{"formula": "Hf2ZrSiO8", "sg": "Cm", "case": "on the lattice of Hf2ZrTiO8", "xc": "hybrid DFT (HSE06)", "computed band gap [eV]": 4.66}
{"formula": "Ba2ScTaO6", "sg": "P4/mmm", "case": "with the lattice vectors of Ba2GaTaO6", "xc": "DFT (PBE)", "computed band gap [eV]": 1.08, "experiment": "unstrained Ba2ScTaO6 (Fm-3m): band gap 4.66 eV (powder, diffuse reflectance)"}